DFT results

InAl3Sb4 [I-42m] / DFT-r2SCAN / static dielectric constant κ 12.7
AgCuMgSe4Si [No. 82] / DFT-HSE06 / theoretical band gap Eg 1.88 eV
D022 AlNi3 / DFT-PBEsol / crystallographic density Dx 7.700 g/cc / mean nearest-neighbour distance 2.468 angstrom / lattice constant a 3.604 angstrom / c-axis lattice parameter 6.743 angstrom / average of the 8 shortest interatomic distances from the Ni site 2.468 angstrom [experiment: AlNi3 (Pm-3m): density 7.5 g/cm³]
AlMgZr8 [No. 83] / DFT-PBEsol / frequency of the lowest Γ-point optical mode (negative values denote imaginary frequencies) 87.38 1/cm
Cl6Cu2NaSc [No. 148] / DFT-PBEsol / mean atomic volume 22.5 Å³/atom
CrV3 [No. 225], on the lattice of V3Mo / DFT-r2SCAN (remark: doubtful: the cells may be in different spin or electronic states, so their differences needn't come from the stated change) / mean density of states in a window of roughly ±0.2 eV centred on EF 1.443 states/eV per atom / Fermi-surface average of vF 3.383 10⁵ m/s
CsNaP2Zn2 [No. 99] / DFT-HSE06 / crystallographic density Dx 3.899 g/cc / mean nearest-neighbour distance 2.741 angstrom / lattice constant a 4.129 angstrom / c-axis lattice parameter 8.708 angstrom / average of the 9 shortest interatomic distances from the Cs site 3.694 angstrom
Zr3In2Ga [P4/mmm] / DFT-PBEsol / bulk modulus B0 108 GPa
hcp Li [No. 194] / PET-OMAD-S (machine-learned potential) / Hill shear modulus 4.49 GPa / isotropic Young's modulus in the Voigt–Reuss–Hill (VRH) scheme 12.07 GPa / elastic stiffness coefficient c11 18.71 GPa / elastic stiffness coefficient c12 13.20 GPa / elastic stiffness coefficient c13 6.33 GPa / elastic stiffness coefficient c33 26.61 GPa [experiment: Li (phase not stated): shear modulus 4.2 GPa (83 K, low reliability), Young's modulus 11.5 GPa (83 K, low reliability)]
AlSiZn3 [No. 186] / SG4 / enthalpy of formation 0.09 eV atom⁻¹
BeZn3Te2S2 [C2] / PBEsol+D3 (remark: doubtful: it includes the strain energy of another functional's geometry) / ΔH_mix relative to BeZn3Te4 (I-42m) and BeZn3S4 (I-42m) 38.23 meV atom⁻¹
AgAl3As2Se2 [P-4m2] / MS0 / enthalpy of formation -0.64 eV atom⁻¹
Ag5Hf [No. 189] / DFT-HSE06 / enthalpy of formation 0.07 eV atom⁻¹
GaAl2SbAs2 [Imm2] / DFT (LDA) / polycrystalline longitudinal elastic wave velocity vl 5.136 km s⁻¹ / transverse elastic wave velocity in the polycrystal 2.896 km s⁻¹ / elastic Debye temperature θD 331.9 K
BrS [No. 41] / r2SCAN+D3(BJ) (remark: doubtful: it relaxed to a cell whose proportions differ from the given one's by over 8%) / frequency of the lowest Γ-point optical mode (negative values denote imaginary frequencies) 27.88 1/cm
CsCl-type CuPd, at 8 GPa / DFT-r2SCAN / lattice constant a 2.939 angstrom / crystallographic density Dx 11.12 g/cc / mean nearest-neighbour distance 2.545 angstrom / minimum distance from Cu to its nearest neighbors 2.545 angstrom / largest Cu–ligand distance in the first coordination shell 2.545 angstrom / volume change -4.065 % [experiment: CuPd (CsCl type (B2), Pm-3m) at ambient pressure: a = 2.995 Å]
Cd2Pb3S2Te3 [No. 160] / PET-OMAD-S+D3(BJ) (machine-learned potential) / mean atomic volume 34.5 Å³/atom
Ir2Ni [P-3m1] / r2SCAN+SOC / mean density of states in a window of roughly ±0.2 eV centred on EF 1.114 states/eV per atom / maximum spin magnetic moment on a single atom 0.517 μB / maximum magnitude of the site-projected orbital moment 0.016 μB
Sb2Se3 [Fdd2] / DFT-r2SCAN / mean atomic volume 30.2 Å³/atom [experiment: Sb2Se3 (Pnma): volume 26.92 Å³/atom (diffraction)]
ordered TiS1.25Te0.75 [No. 156] / r2SCAN+D3(BJ) / mean density of states in a window of roughly ±0.4 eV centred on EF 0.461 states/eV per atom
AgAl6Au3Sr2 [No. 187] / DFT-HSE06 / theoretical band gap Eg 0.00 eV
CdSn3Se4 [P4/mmm] / DFT-PBEsol / mean density of states in a window of roughly ±0.2 eV centred on EF 0.122 states/eV per atom / Hill shear modulus 27.54 GPa / isotropic Young's modulus in the Voigt–Reuss–Hill (VRH) scheme 71.26 GPa / elastic stiffness coefficient c11 91.53 GPa / elastic stiffness coefficient c12 56.95 GPa / elastic stiffness coefficient c13 20.73 GPa
Ge3TaTi2 [No. 10] / DFT-PBEsol / crystallographic density Dx 8.751 g/cc / mean nearest-neighbour distance 2.739 angstrom / lattice constant a 4.751 angstrom / b lattice parameter 2.890 angstrom / c-axis lattice parameter 6.864 angstrom / conventional-cell β 95.27 deg
AlNb2Ti [No. 131] / DFT-PBEsol / mean density of states in a window of roughly ±0.2 eV centred on EF 1.318 states/eV per atom